DFT results

LuScTa2O8 (P2), Ta-site Zr (site 2 of 2), substitution level 1/4 | r2SCAN | lattice parameter a 4.966 angstrom | lattice parameter b 5.705 angstrom | unit cell dimension c 5.215 angstrom | average distance from the dopant site to its 6 nearest neighbors 2.108 angstrom | relative change in volume per atom 1.481 %
NiAs-type NiPo, Ni-site Zn, substitution level 1/16 | r2SCAN | lattice parameter a 4.201 angstrom | unit cell dimension c 5.365 angstrom | average distance from the dopant site to its 8 nearest neighbors 2.806 angstrom | relative change in volume per atom 1.558 %
RbBrF2 (R-3m) | HSE06 | lattice parameter a 4.597 angstrom | unit cell dimension c 18.34 angstrom | mass density 3.019 g/cm^3 | mean nearest-neighbour (NN) spacing 2.188 angstrom | minimum interatomic distance 1.960 angstrom
Pt2S3Se, Sb substituting for S (site 3 of 3) in a sheet, 1 in 18 | r2SCAN | lattice parameter a 3.599 angstrom | lattice parameter b 6.203 angstrom | geometric thickness (center to center of the outermost atoms) 3.010 angstrom | average distance from the dopant site to its 3 nearest neighbors 2.651 angstrom | relative variation of the area per atom 0.733 %
Mg4SSe3 (Pmn21), S-site P, substitution level 1/4 | r2SCAN | lattice parameter a 8.413 angstrom | lattice parameter b 7.255 angstrom | unit cell dimension c 6.691 angstrom | average distance from the dopant site to its 4 nearest neighbors 2.540 angstrom | relative change in volume per atom 0.670 %
Na3HoCl6 (P21/c) | PBEsol | lattice parameter a 6.765 angstrom | lattice parameter b 7.237 angstrom | unit cell dimension c 12.01 angstrom | mass density 3.012 g/cm^3 | mean nearest-neighbour (NN) spacing 2.655 angstrom | lattice angle β of the conventional cell 123.1 °; vs observed: a = 6.868 Å (293 K, diffraction, on the paper's own axes)
FeCoB2 (Amm2) | PBEsol | lattice parameter a 3.001 angstrom | lattice parameter b 2.812 angstrom | unit cell dimension c 7.242 angstrom
Ag2HPS4 (P1), P-site As, substitution level 1/4 | r2SCAN | lattice parameter a 5.575 angstrom | lattice parameter b 5.628 angstrom | unit cell dimension c 6.338 angstrom | average distance from the dopant site to its 4 nearest neighbors 2.200 angstrom | relative change in volume per atom 1.175 %
YSi2TaO8 (I-4m2) | PBEsol | lattice parameter a 6.665 angstrom | unit cell dimension c 5.944 angstrom | mass density 5.711 g/cm^3 | mean nearest-neighbour (NN) spacing 1.722 angstrom | average bond length from Si to its 4 closest atoms 1.638 angstrom
Ti2InAl (P4/mmm), Nb substituting for Ti, 1 in 16 | r2SCAN | lattice parameter a 2.899 angstrom | unit cell dimension c 8.343 angstrom | average distance from the dopant site to its 12 nearest neighbors 2.923 angstrom | relative change in volume per atom 0.117 %
Y2C3N6 (R-3c), Y-site Sr, substitution level 1/8 | r2SCAN | lattice parameter a 6.500 angstrom | unit cell dimension c 29.98 angstrom | average distance from the dopant site to its 6 nearest neighbors 2.575 angstrom | relative change in volume per atom 2.330 %
cubic PdSe2, Pd-site Bi, substitution level 1/8 | r2SCAN | lattice parameter a 6.348 angstrom | average distance from the dopant site to its 6 nearest neighbors 2.936 angstrom | relative change in volume per atom 5.458 %
La4Sb3Bi (I4/mmm), Sb-site Te (site 2 of 2), substitution level 1/12 | r2SCAN | lattice parameter a 6.584 angstrom | unit cell dimension c 13.17 angstrom | average distance from the dopant site to its 6 nearest neighbors 3.341 angstrom | relative change in volume per atom -0.164 %
Ti2SiN (P63/mmc) | r2SCAN | lattice parameter a 2.971 angstrom | unit cell dimension c 12.79 angstrom
L12 TaIr3, Ir-site Rh, substitution level 1/24 | r2SCAN | lattice parameter a 3.897 angstrom | average distance from the dopant site to its 12 nearest neighbors 2.754 angstrom | relative change in volume per atom -0.104 %
AuCuAlInTe4 (C2) | r2SCAN | lattice parameter a 8.805 angstrom | lattice parameter b 12.46 angstrom | unit cell dimension c 6.226 angstrom | mass density 6.274 g/cm^3 | mean nearest-neighbour (NN) spacing 2.648 angstrom | average bond length from In to its 4 closest atoms 2.814 angstrom
In7GaTe2Se6 (P3m1) | r²SCAN+D3(BJ) | lattice parameter a 4.066 angstrom | unit cell dimension c 34.14 angstrom
TaMoS2Te2, Ta-site W in a sheet, substitution level 1/6 | r2SCAN | lattice parameter a 3.451 angstrom | lattice parameter b 5.980 angstrom | geometric thickness (center to center of the outermost atoms) 3.357 angstrom | average distance from the dopant site to its 3 nearest neighbors 2.408 angstrom | relative variation of the area per atom -0.788 %
WNi6Ga (P4/mmm) | r2SCAN | lattice parameter a 3.569 angstrom | unit cell dimension c 7.120 angstrom
CuTiO3 (P-1), O-site F (site 3 of 3), substitution level 1/18 | r2SCAN | lattice parameter a 4.936 angstrom | lattice parameter b 5.111 angstrom | unit cell dimension c 5.269 angstrom | average distance from the dopant site to its 3 nearest neighbors 2.072 angstrom | relative change in volume per atom 0.647 %
TaNbW2 (F-43m), Ta-site Zr, 12.5% Zr doping | r2SCAN | lattice parameter a 6.458 angstrom | average distance from the dopant site to its 8 nearest neighbors 2.824 angstrom | relative change in volume per atom 0.515 %
Na3MoCl6 (P-31c) | r2SCAN | lattice parameter a 6.848 angstrom | unit cell dimension c 12.28 angstrom; vs observed: a = 6.871, c = 12.253 Å (293 K, diffraction)
SrCaI4 (P2/m), I-site Te (next to 1 Ca and 2 Sr), substitution level 1/16 | r²SCAN+D3(BJ) | lattice parameter a 6.910 angstrom | lattice parameter b 4.632 angstrom | unit cell dimension c 8.074 angstrom | average distance from the dopant site to its 3 nearest neighbors 3.217 angstrom | relative change in volume per atom -0.151 %
orthorhombic SiSe2 | r²SCAN+D3(BJ) | lattice parameter a 5.939 angstrom | lattice parameter b 9.699 angstrom | unit cell dimension c 5.840 angstrom; vs observed: a = 5.998 Å (structure determination, on the paper's own axes)